Crystal & Space group & Case & Functional & Theoretical bandgap [eV] & experiment \\
\hline
smithsonite (zinc carbonate) & - & at 6 GPa & DD-RSH-CAM & 8.50 & - \\
La$_{6}$MoO$_{12}$ & R$\bar{3}$ & - & BLYP & 2.68 & - \\
lithium cyanamide (Li$_{2}$CN$_{2}$) & R$\bar{3}$m & - & HSE06 & 5.23 & - \\
MoZr2N & Immm & - & PBEsol & 0.00 & - \\
BaSr$_{2}$NiO$_{4}$ & C2/c & at 7.5 GPa & PBEsol & 0.51 & - \\
TaNi$_{2}$Cu & Pmmm & on the lattice of TaPt2Cu & r2SCAN & 0.00 & - \\
V2PdCuS4 & P-3m1 & - & HSE06 & 0.00 & - \\
beryllium telluride (BeTe) & F$\bar{4}$3m & +1.5% biaxial strain in the (111) plane, other dimensions held & DD-PBE0 & 2.73 & unstrained BeTe (F-43m): band gap = 2.8 eV (indirect) \\
Y$_{3}$CuZn$_{2}$ & P$\bar{3}$m1 & - & r2SCAN & 0.00 & - \\
RbLi2As & Fm-3m & - & HSE06 & 2.11 & - \\
M-type yttrium tantalate & - & - & HSE06 & 5.75 & optical gap = 5.0 eV (single crystal, absorption edge from Tauc plots of polarized transmittance) \\
Cs2PoBrCl5 & I4mm, #107 & (100) in-plane biaxial strain of +3% & DD-r²SCANH & 5.34 & - \\